Calculated properties

Q: What does HSE06 hybrid DFT give for Zn3WN4 (space group I-42m)?
A: The calculated band gap is 3.32 eV.
In the lab, Zn3WN4 (Pmn21) shows a band gap of 4.0 eV (powder, diffuse reflectance).

Q: What does DD-PBE0 give for Br4CsLi2Rb (space group Imm2) (+3.6% [100]/[010] shear strain)?
A: The calculated band gap is 6.93 eV.

Task: estimate the DFT (PBEsol) result for BaBi2Zn2 (space group I4/mmm) (under uniaxial strain of +1.5% in the [110] direction).
Answer: calculated band gap 0.00 eV

Task: estimate the RS-DDH result for O8Sr2Zr3 (space group C2/m) (external pressure of 12 GPa).
Answer: calculated band gap 6.50 eV

Task: estimate the DFT-LDA result for ZrAl3-type InPd3 (space group I4/mmm).
Answer: calculated band gap 0.00 eV

Task: estimate the DFT (PBEsol) result for Pt3Rh2Zn3 (space group C222).
Answer: calculated band gap 0.00 eV

Q: What does rVV10 give for CaGeN4SiZn (space group I-4) (biaxial ε_∥ = -1%, (001) plane)?
A: The calculated band gap is 2.29 eV.

Task: estimate the HSEsol result for C4H20B4Cl2N2O6 (space group P-1) (external pressure of 1 GPa).
Answer: calculated band gap 5.27 eV

Task: estimate the HSE06 hybrid DFT result for Ga2Al2PAs3 (space group P3m1) (+1% uniaxial strain along [0001]).
Answer: calculated band gap 1.80 eV

Task: estimate the GW (G₀W₀@PBE) result for CsI2KO12Ti2 (space group C2) (biaxial ε_∥ = +0.8%, (001) plane).
Answer: calculated band gap 4.33 eV

Q: What does rVV10 give for Cl6Li2Re (space group P-31m) (remark: not the ground state)?
A: The calculated band gap is 0.99 eV.

Q: What does DD-RSH-CAM give for C10H4N4S4 (space group P21/c) (external pressure of 2 GPa)?
A: The calculated band gap is 3.11 eV.
Measurements on C10H4N4S4 (P21/c) at ambient pressure find an optical gap of 2.61 eV (powder, diffuse reflectance).

Task: estimate the HSE06 hybrid DFT result for AuCrPd6 (space group P4/mmm) (remark: not the ground state).
Answer: calculated band gap 0.00 eV

Task: estimate the HISS result for 1:2 ordered perovskite Ba3MgO9Ta2 (external pressure of 3 GPa).
Answer: calculated band gap 5.76 eV

Q: What does HSE06 hybrid DFT give for Cu3Mo13 (space group Amm2) (on the lattice of Ti3Mo13)?
A: The calculated band gap is 0.00 eV.

Q: What does OFR2 give for Cs2ReF6 (space group P-3m1)?
A: The calculated band gap is 1.93 eV.

Task: estimate the HSEsol result for Ca6Eu (space group R-3).
Answer: calculated band gap 0.00 eV

Q: What does HSE06 hybrid DFT give for RbCaRhF6 (space group F-43m)?
A: The calculated band gap is 4.70 eV.

Q: What does HSE06 hybrid DFT give for Al2Ga2NP3 (space group P3m1)?
A: The calculated band gap is 0.92 eV.

Task: estimate the revTPSS result for Zn2Sb2O7 (space group C2/m) (-1.2% uniaxial strain along [001]).
Answer: calculated band gap 1.83 eV

Task: estimate the HSE06 hybrid DFT result for AlNbO6Sr2 (space group Fm-3m) (biaxial ε_∥ = -1.5%, (001) plane).
Answer: calculated band gap 4.56 eV

Q: What does DFT-LDA give for CoIr5Ta2 (space group Amm2) (biaxial ε_∥ = -0.5%, (001) plane)?
A: The calculated band gap is 0.00 eV.

Q: What does HISS give for Ba2NiPdSb2 (space group P-6m2) (biaxial ε_∥ = +2.4%, (0001) plane)?
A: The calculated band gap is 0.00 eV.

Task: estimate the PBEsol+DMFT result for Ti4CoHg (space group P4/mmm).
Answer: calculated band gap 0.00 eV